According to PBEsol, Hf2CoAl3 [P63/mmc] has a bulk modulus of 140 GPa. According to PET-OMat-S (machine-learned potential), ZrMo2Mn [F-43m, #216] has a bulk modulus of 177 GPa. At the r²SCAN level, Cd2MnPN4 [Fmm2, #42] shows a bulk modulus of 159 GPa. According to PET-OMat-S (machine-learned potential), ZrNbMn2Ge2 [P4mm, #99] has a bulk modulus of 145 GPa. At the PET-OMat-S (machine-learned potential) level, Mg2BeCd2HgSe6 [Pm, #6] shows a bulk modulus of 47 GPa. According to r²SCAN, ZrTiCoSi2 [I-4m2, #119] has a bulk modulus of 151 GPa. According to PET-OMat-S (machine-learned potential), Hf2PtNiSi2 [R3m, #160] (in the unit cell of Ti2PtNiSi2) has a bulk modulus of 242 GPa. According to PET-OMat-S (machine-learned potential), TiV4Cr [F-43m, #216] has a bulk modulus of 159 GPa. According to PET-OMat-S (machine-learned potential), Na2InAlS4 [I-4, #82] has a bulk modulus of 33 GPa. At the vdW-DF-C09 level, IBrCl2 [P-1, #2] shows a bulk modulus of 18 GPa. According to rVV10, Bi2Se2Te [Pm, #6] has a bulk modulus of 35 GPa. At the AM05 level, TaB [Fm-3m, #225] shows a bulk modulus of 272 GPa. Experimentally, TaB (Cmcm) has a bulk modulus of 302 GPa (compression measurement).